Simulation summary

GW (G₀W₀@r²SCAN) run on AuCl3 (space group P21/c), at 8 GPa finished: calculated Eg (direct) = 2.619 eV
r²SCAN run on Ag-Cu compound AgCu2 (space group Cmcm), +3% shear, axes [100] and [010] finished: density of states within about 0.2 eV of the Fermi energy = 0.291 states/eV per atom, E_strain = 2.295 meV/atom, τ = 1.793 GPa
HSE06 run on BaCu2O3 (space group Cmmm), +0.5% biaxial strain in the (001) plane finished: density of states within about 0.2 eV of the Fermi energy = 0.185 states/eV per atom
MACE-MPA-0 (machine-learned potential) run on Li3SbS3 (space group R-3), +1% biaxial strain in the (0001) plane finished: atomic volume = 21.0 Å^3/atom
r²SCAN+SOC run on Ge2SiC (space group R3m) finished: atomic volume = 16.2 Å^3/atom
LDA run on Sr-Cu compound Sr5Cu (space group P4/mmm) finished: calculated energy band gap = 0.00 eV
MS-B86bl run on sodium cadmium fluoride (NaCdF3) (space group Pm-3m) finished: conduction-band effective mass = 0.48 m0
r²SCAN run on Rb3TeO3F3 (space group R3) finished: Voigt–Reuss–Hill shear modulus = 14.28 GPa, VRH-averaged elastic modulus E = 37.80 GPa, c11 = 58.27 GPa, c12 = 31.96 GPa, c13 = 26.26 GPa
r²SCAN run on Cu-In compound Cu7In (space group Fm-3m) finished: lattice constant a = 7.405 Å, density = 9.155 g/cm3, mean nearest-neighbour distance = 2.618 Å
HSE06 run on CuAg (space group P21/m) finished: wavenumber of the lowest-lying optical phonon at the Brillouin zone centre (negative if imaginary) = 71.24 cm-1
r²SCAN run on Nb3Mn8Zn (space group P3m1) (remark: doubtful: it includes the strain energy of another functional's geometry) finished: formation energy = 0.13 eV/atom
DD-RSH-CAM run on C4S6 (space group P21/c) finished: calculated energy band gap = 3.32 eV
PBEsol run on Ta-W-Ir-Pt compound TaWIrPt5 (space group Amm2) finished: compression modulus = 311 GPa
PET-OMat-S (machine-learned potential) run on Mn-Co-Ni compound MnCo2Ni9 (space group P4/mmm) (remark: without LO-TO splitting) finished: highest Γ-point phonon frequency = 281 cm-1
PBEsol run on zinc cobalt oxide (ZnCoO2) (space group Pmmm) finished: Voigt–Reuss–Hill shear modulus = 62.41 GPa, VRH-averaged elastic modulus E = 169.4 GPa, ω_max(Γ) of the simulation cell = 510.6 cm-1, maximum local spin moment = 2.365 μ_B, Poisson's ratio (Hill) = 0.357, longitudinal acoustic velocity (polycrystalline average) = 6.364 km s⁻¹
optB88-vdW run on W2MoSe3Te3 (space group P3m1), under 2 GPa finished: density of states within about 0.2 eV of the Fermi energy = 0.374 states/eV per atom
HSE06 run on Cd2BiPS6 (space group Cmc21) finished: calculated Eg (direct) = 1.937 eV
r²SCAN run on tellurium (space group P3_121), +5.4% shear, axes [11-20] and [1-100] finished: E_strain = 2.537 meV/atom, τ = 0.409 GPa
SCC-DFTB+LJ (tight binding) run on C18H10S4 (space group P-1) finished: calculated energy band gap = 1.06 eV
r²SCAN run on Mo-Cr-W compound MoCrW (space group P-4m2) finished: atomic volume = 14.8 Å^3/atom
HSE06 run on calcium bismuth niobium oxide (Ca2BiNbO6) (space group C2/m) finished: conduction-band effective mass = 0.47 m0
rVV10 run on C12H8AgN5O3 (space group C2), at 6 GPa finished: atomic volume = 8.9 Å^3/atom [experiment: C12H8AgN5O3 (C2) at ambient pressure: volume 11.46 Å³/atom (293 K, diffraction)]
r²SCAN run on Y2Ni4AlSi3 (space group P-4m2), +1.6% biaxial strain in the (001) plane, other dimensions held finished: mean nearest-neighbour distance = 2.479 Å, shortest Ni–X distance (X in the first shell) = 2.305 Å, distance from Ni to its farthest first-shell neighbor = 2.385 Å
PET-OMAD-S (machine-learned potential) run on ZnNaSeH (space group R-3m) finished: formation energy = -0.57 eV/atom
PBEsol run on MnFe3Co3Pt (space group P4mm), -1% biaxial strain in the (001) plane (remark: not the ground state) finished: lattice constant a = 3.538 Å, lattice parameter c = 7.358 Å, density = 10.72 g/cm3, mean nearest-neighbour distance = 2.457 Å, shortest Mn–X distance (X in the first shell) = 2.504 Å, distance from Mn to its farthest first-shell neighbor = 2.725 Å
HSE06 run on zinc silver antimonide (ZnAgSb) (space group P6_3mc) finished: calculated energy band gap = 0.00 eV
SOGGA run on Fe-Co-Pd-Ni compound Fe3Co3PdNi5 (space group Pmm2), under 16 GPa finished: total magnetic moment per atom = 1.36 μB per atom
PET-OMat-S (machine-learned potential) run on Ti6Nb3FeIr2 (space group Cmmm) finished: compression modulus = 157 GPa
RS-DDH run on magnesium lead chloride (Mg2PbCl6) (space group P-31m) finished: calculated energy band gap = 6.20 eV
rVV10 run on C7H7ClO4 (space group P-1), +4.5% biaxial strain in the (010) plane finished: atomic volume = 10.5 Å^3/atom [experiment: unstrained C7H7ClO4 (P-1): volume 10.36 Å³/atom (120 K, diffraction)]
PBEsol run on Ti-V-Au compound Ti2VAu (space group Ama2) finished: transverse elastic wave velocity in the polycrystal = 3.115 km s⁻¹, Debye temperature from elastic constants = 416.5 K
GW (G₀W₀@PBE) run on barium lanthanum tantalum oxide (Ba2LaTaO6) (space group R-3), uniaxial strain ∥ [1-100]: +1.5% finished: calculated Eg (direct) = 5.084 eV